Calculated properties

According to PET-OMAD-S (machine-learned potential), monoclinic Li3PS2Se2 (P2_1) has a shear modulus (Hill average) of 10.15 GPa, a Young's modulus (Hill average) of 26.78 GPa, a highest zone-centre vibration of the computed cell of 550.1 cm⁻¹, an energy relative to the Fmm2 order of 6.194 meV/atom, a Poisson's ratio (Hill average) of 0.320 and a longitudinal speed of sound in a polycrystal of 3.736 km/s.
At the DFT (PBE) level, orthorhombic TaNbN2 (Pmmn) (at a pressure of 2.5 GPa) shows a lattice constant a of 3.088 Å, a lattice constant b of 4.354 Å, a lattice constant c of 6.376 Å, a density of 11.69 g/cm³, a mean distance to the nearest neighbour of 2.192 Å and a shortest distance from Nb to its first shell of neighbours of 2.194 Å.
At the DFT (PBEsol) level, L12 Pd3Au (Pm-3m) ((110)-plane biaxial strain: +2%, cell clamped out of plane) (remark: doubtful) shows a mean Fermi velocity of 2.480 10⁵ m/s.
According to DFT (PBEsol), orthorhombic SrGa2Se4 (strontium selenogallate) (Cccm) has an electron effective mass of 0.34 m_e.
At the PET-OMAD-S (machine-learned potential) level, orthorhombic Ta2AlGe (Immm) shows a bulk modulus of 156 GPa.
At the optB88-vdW level, hexagonal tantalum diboride shows a density of states within about 0.2 eV of the Fermi level of 0.334 states/eV per atom, a mean Fermi velocity of 8.676 10⁵ m/s, a Drude plasma energy (mean over directions) of 9.026 eV, a Drude plasma energy (in the basal plane) of 8.918 eV, a Drude plasma energy (along c) of 9.238 eV and a resistivity times mean free path, ρλ (mean over directions) of 5.795 10⁻¹⁶ Ω m².
At the DFT (r2SCAN) level, orthorhombic In4GaAs5 (Imm2) (applied [010]–[100] shear of +1.5%) (remark: doubtful: the gap is so narrow that the bands may be crossed or inverted) shows a theoretical band gap of 0.1 eV. As measured, In0.8Ga0.2As (alloy, zinc blende, F-43m) has a band gap of 0.51 eV (film, 300 K, photoluminescence).
At the non-SCC DFTB+LJ (tight binding) level, an atomically thin sheet of MoS2 (molybdenum disulfide) (+3.6% in-plane biaxial strain) (remark: without LO-TO splitting) shows a highest zone-center phonon of 691 cm-1.
At the r²SCAN+rVV10 level, SrPbTi2O6 (P4/mmm) (+1% biaxial strain in the (001) plane) shows an electron effective mass of 0.66 m_e.
At the PET-OMAD-S (machine-learned potential) level, tetragonal V2Se5 (I4/mmm) shows an elastic constant C11 of 55.98 GPa, an elastic constant C12 of 87.29 GPa, an elastic constant C13 of 36.98 GPa, an elastic constant C33 of 42.08 GPa and an elastic constant C44 of 7.40 GPa.
According to PET-OMAD-S (machine-learned potential), Sn6TeS2Se3 (Cm) (remark: without LO-TO splitting) has a highest zone-center phonon of 194 cm-1.
At the DFT (r2SCAN) level, an atomically thin sheet of TiBr3 (titanium tribromide) (in the TiCl3 lattice) shows an electron affinity of 5.0 eV.
At the PET-OMat-S (machine-learned potential) level, CuSiC (F-43m) shows a volume of 12 Å³/atom.
At the DFT (PBE) level, hexagonal Pt2Ge (P6_3/mmc) shows a density of states within about 0.2 eV of the Fermi level of 0.521 states/eV per atom.
At the DFT (PBEsol) level, tetragonal Ba2PbTi3O9 (P4/mmm) shows a formation energy of -2.9 eV/atom.
According to DFT-LDA, tetragonal CeCu2Ge2 (I4/mmm) has a largest spin moment on one atom of 0.543 μB. In experiments on it, the ordered moment is 0.74 μB (ThCr2Si2 type, for Ce).